skutterudite LaRu4P12 / HSE06+D3 / formation energy per atom -1.0 eV/atom
Co2Al5 (P63/mmc) / vdW-DF-cx / formation energy per atom -0.5 eV/atom [measured: formation enthalpy = -70 kcal/mol (298 K)]
Fe2BP3O12 (#176) / PBE / formation energy per atom -2.0 eV/atom
2H-gallium monosulfide / BEEF-vdW, with its ensemble's spread / formation energy per atom -0.7 eV/atom [measured: formation enthalpy = -210 kJ/mol (298 K)]
Cs2AgF4 (#64) / PBE / formation energy per atom -2.1 eV/atom
rock-salt cobaltous oxide / r2SCAN+D3 (remark: D3 may have made this false) / formation energy per atom -1.1 eV/atom [measured: formation enthalpy = -1.233 eV/atom]
Ti3O5(OH)2 (C2/m) / revPBE+D3 / formation energy per atom -2.3 eV/atom
NaSb (#14) / PBEsol / formation energy per atom -0.3 eV/atom [measured: formation enthalpy = -15.8 kcal/mol, or -0.343 eV/atom (monoclinic, 298 K)]
titanium(III) oxybromide (TiOBr) (#59) / r2SCAN+D4 / formation energy per atom -2.4 eV/atom
defect chalcopyrite mercury selenogallate / HSE06 / formation energy per atom -0.6 eV/atom
Na2CdGe2Se6 (Cc) / r²SCAN / formation energy per atom -0.7 eV/atom
ScRh3 (#221), based on the r2SCAN crystal structure / RPA / formation energy per atom -0.6 eV/atom [measured: formation enthalpy = -207 kJ/mol (give or take 0.015, by direct synthesis calorimetry)]
rock-salt AgF (Fm-3m) / PBE / formation energy per atom -0.9 eV/atom [measured: formation enthalpy = -205 kJ/mol (at 298 K, from a thermochemical table)]
lithium hydride (LiH) (#225) / r2SCAN0 / formation energy per atom -0.5 eV/atom [measured: formation enthalpy = -21.6 kcal/mol (rock-salt)]
beta-thorium disilicide / BEEF-vdW / formation energy per atom -0.6 eV/atom [measured: formation enthalpy = -174.1 kJ/mol (hexagonal, 298 K)]
Na2MoO4 (Fd-3m) / PBE / formation energy per atom -2.1 eV/atom [measured: formation enthalpy = -1466 kJ/mol (powder, 298.15 K, solution calorimetry in NaOH solution)]
matlockite-type strontium chloride fluoride / BEEF-vdW / formation energy per atom -3.4 eV/atom
niobium triselenide (NbSe3) (#11) / PBEsol / formation energy per atom -0.7 eV/atom
Zn3P2S8 (#118) / PBEsol / formation energy per atom -0.5 eV/atom
La5Si3 (#140) / BEEF-vdW, with its ensemble's spread / formation energy per atom -0.6 eV/atom
full-Heusler Ni2NbGa / HSEsol / formation energy per atom -0.4 eV/atom
fluorite-type plumbous fluoride / r2SCAN-L / formation energy per atom -2.5 eV/atom [measured: formation enthalpy = -676.13 kJ/mol (beta)]
skutterudite cobalt triarsenide (#204) / AM05 / formation energy per atom -0.4 eV/atom
L12 Pd3Pb / PET-OMATPES (a learned potential that was trained on r2SCAN), at its own relaxed structure and not DFT's / formation energy per atom -0.3 eV/atom [measured: formation enthalpy = -118.4 kJ/mol (high-temperature direct synthesis calorimetry)]